| formula | symmetry | system | experimental value | theory | remark | result |
|---|---|---|---|---|---|---|
| MgY4AuZn2 | R-3m | neutral Mg vacancy, 32-atom cell, from the pure elements | - | r2SCAN+SOC | doubtful: it includes the strain energy of another functional's geometry | formation energy 1.20 eV |
| Ir2AuZn3 | P4/mmm | (101) surface, 11.6 Å film | - | optPBE-vdW | - | near-Fermi-level density of states (DOS, window half-width ≈ 0.2 eV) 0.449 states/eV per atom |
| corundum-type Ti2O3 | R-3c | - | a = 5.126, c = 13.878 Å (diffraction) | r2SCAN | - | cell parameter a 5.093 Å; cell parameter along the c axis 13.78 Å |
| AgAl₄Co₄Cu₃Ni₄ | Immm | - | - | HSE03 | - | near-Fermi-level density of states (DOS, window half-width ≈ 0.4 eV) 0.352 states/eV per atom; spin polarization ratio near the Fermi energy -7.55 %; largest local magnetic moment (spin contribution) 1.903 μ_B |
| CGeSi | Cm | neutral vacant carbon site (Va_C) (site 1 of 2), 36-atom simulation cell, with respect to the elemental phases | - | r2SCAN | - | formation energy 0.15 eV |
| BeTe₄Zn₃ | P3m1 | boron substitutional on beryllium (B_Be), sublattice concentration 1/4 | - | HSEsol | - | calculated largest spacing between adjacent energy levels near the Fermi level 0.658 eV; calculated E_LUMO − E_HOMO 0.000 eV |
| La4Zn3Ga | R-3m | (11-20) surface, 13.1 Å film | - | PET-OMat-S (machine-learned potential) | doubtful: the cell's symmetry or starting geometry may have kept it from a lower structure | surface formation energy 0.66 J/m^2 |
| Pt2GeBi | Pbcm | - | - | PBEsol | - | bulk modulus B_0 131 GPa |